How well do first-principles methods describe Dy3FeGaS7 (P63)?

Volume. Calculations give 20.46 Å³/atom with r2SCAN and 20.09 Å³/atom with PBE. Measurements give 20.30 Å³/atom (293 K, diffraction).

Lattice constant a. Calculations give 9.47 Å with PBE. In the lab it is 9.613 Å (powder XRD) and 9.595 Å (293 K, X-ray diffraction).

Lattice constant c. Calculations give 6.21 Å with PBE. In the lab it is 6.111 Å (293 K, diffraction) and 6.087 Å (powder XRD).